Q: What does DFT (LDA) give for Ir5CoAl6 in Cmmm?
A: The N(E) within ~0.4 eV of EF is 0.293 states/eV per atom, the degree of spin polarisation around EF is 4.04 % and the max. atomic spin moment ms is 0.133 Bohr magnetons.

Q: What does DFT-PBE give for Cu(0 0 1) surface in Fm-3m (7.1 Å thick film) (remark: doubtful: it includes the strain energy of another functional's geometry)?
A: The γ_surf is 1.47 J m-2.
When Cu (Fm-3m) is measured, the mean surface energy is 1.65 J/m².

Task: estimate the LAK result for Hf3ZrN4 in Pm-3m.
Answer: E_form -1.81 eV per atom

Task: estimate the DFT (LDA) result for ordered Sn0.5Ge0.5(0001) surface in R-3m (21.5-Å-thick slab passivated with hydrogen).
Answer: surface formation energy with respect to the bulk and H2 molecules 0.304 J m-2

Q: What does DFT-PBEsol give for a neutral arsenic vacancy (VAs) (site 3 of 5) in ordered In0.8Al0.2As in Cm (30-atom cell, chemical potentials of the pure elements) (remark: doubtful: it includes the strain energy of another functional's geometry)?
A: The formation enthalpy is 2.30 eV.

Q: What does DFT-r2SCAN give for A-type Y2O3(0001) surface in P-3m1 (11.6 Å thick film)?
A: The γ_surf is 0.91 J m-2.
As measured, Y2O3 (cubic, Ia-3) has a mean surface energy of 1.66 J/m² (surface enthalpy).

Q: What does DFT-PBE give for NbP2 in C2/m (remark: doubtful: it includes the strain energy of another functional's geometry)?
A: The E_form is -0.73 eV per atom.

Q: What does DFT-r2SCAN give for Hf2TaC3(0 1 0) surface in Immm (9.1 Å thick film)?
A: The N(E) within ~0.2 eV of EF is 0.190 states/eV per atom.

Q: What does DFT-PBEsol give for β-NiAs2(1 0 0) surface (7.0 Å thick film) (remark: doubtful)?
A: The N(E) within ~0.2 eV of EF is 0.515 states/eV per atom.

Task: estimate the PET-OMat-S (machine-learned potential) result for Pt6NiIrSi8 in Cm.
Answer: Voigt–Reuss–Hill shear modulus 70.55 GPa, isotropic Young's modulus in the Voigt–Reuss–Hill (VRH) scheme 187.2 GPa, Γ-point frequency of the computational cell's topmost phonon branch 424.7 cm-1, Pt3NiSi4–Pt3IrSi4 mixing energy (Cm endmembers as reference) 0.720 meV/atom, VRH Poisson's ratio 0.327 and polycrystalline longitudinal sound velocity 4.875 km s⁻¹

Task: estimate the revPBE result for InCu3O2 in R-3m.
Answer: N(E) within ~0.4 eV of EF 0.110 states/eV per atom

Task: estimate the DFT-PBE result for a neutral Te vacancy in trigonal Te in P3121 (27-atom cell, from the pure elements) (remark: doubtful).
Answer: formation enthalpy 1.02 eV
Experiment gives Te (P3121) a vacancy formation energy of 0.8 eV (single crystal, approximate, from quenched-in acceptor concentration attributed to vacancies, quenching).

Task: estimate the PBE+D3(BJ) result for Ga3Te2Se in C2/m.
Answer: average spacing between adjacent layers 7.239 angstrom

Q: What does DFT-PBE give for eta-AuSn4(0 0 1) surface in Ccce (13.3 Å thick film)?
A: The N(E) within ~0.2 eV of EF is 0.572 states/eV per atom.

Q: What does AM05 give for GaAlAs2 in Pmn21?
A: The computed largest energy gap near the Fermi level is 0.978 eV and the computed energy gap between occupied and unoccupied states is 0.978 eV.

Q: What does optB88-vdW give for SnGeSeTe in Pm?
A: The volume is 30.6 Å³/atom.

Q: What does r2SCAN+D3(BJ) give for c-BN?
A: The volume is 5.9 Å³/atom.
Measurements on it find a volume of 5.91 Å³/atom (diffraction).

Q: What does DFT-PBE give for YScIn2N4(0 1 0) surface in C2/m (6.7 Å thick film)?
A: The electron affinity (EA) is 3.78 eV.

Task: estimate the DFT-PBEsol result for the (11-20) surface of LiScTe2 in R3m (9.2 Å film).
Answer: ionization potential (IP) 4.77 eV

Task: estimate the DFT-PBE result for YScO3 in P3m1.
Answer: volume 12.6 Å³/atom

Q: What does DFT-r2SCAN give for a (100) film of ordered W0.5Mo0.5Si2 (film thickness ca. 8 Å, Miller indices {001} in the underlying tetragonal lattice, As substitution at the outermost Si positions)?
A: The work function is 4.90 eV.

Q: What does DFT-r2SCAN give for TaVWN3 in P-6?
A: The E_form is -0.98 eV per atom.

Task: estimate the DFT (LDA) result for a neutral B interstitial in Pt in Fm-3m (27-atom cell) (remark: doubtful).
Answer: N(E) within ~0.4 eV of EF 1.351 states/eV per atom

Q: What does DFT-r2SCAN give for a neutral lanthanum vacancy (VLa) in hexagonal LaCl3 (calculated in a cell of 24 atoms)?
A: The mean radial displacement of the defect's first coordination shell (positive outward) is 0.068 angstrom and the displacement d_max of the most displaced host atom is 0.202 angstrom.

Task: estimate the DFT-r2SCAN result for ordered Ga0.5Al0.5Sb(11-20) surface in P3m1 (4.4 Å thick film) (remark: doubtful: it includes the strain energy of another functional's geometry).
Answer: γ_surf 0.47 J m-2

Task: estimate the DFT-PBE result for the (100) surface of NbP in I41md (8.4 Å film).
Answer: γ_surf 2.69 J m-2

Q: What does PET-OMat-S (machine-learned potential) give for a neutral platinum vacancy (VPt) in TiPtSi in I-4m2 (-0.8% biaxial epitaxial strain on (001) (ordered-phase indexing), 24-atom simulation cell, elemental phases as reference)?
A: The formation enthalpy is 3.35 eV.

Task: estimate the r2SCAN+D3(BJ)-ATM result for a neutral tin vacancy (VSn) in ordered Sn0.5Si0.5O2 in C2221 (24-atom cell, chemical potentials of the pure elements).
Answer: formation enthalpy 11.32 eV

Task: estimate the MACE-MPA-0 (machine-learned potential) result for a silver-for-silicon substitution (AgSi) in TiSiO4 in P321 (1/6 substitution).
Answer: substitution energy 11.44 eV

Q: What does DFT-PBEsol give for In2AlP2As in P3m1?
A: The computed bandgap energy is 0.65 eV.

Q: What does PBE+D3(BJ) give for a sheet of Bi2Te3 in R-3m (number of layers: 3)?
A: The cleavage energy is 0.46 J m-2.

Q: What does DFT-r2SCAN give for a neutral N vacancy (site 1 of 4) in ScAl5N6 in R3 (24-atom cell, from the pure elements)?
A: The formation enthalpy is 6.49 eV.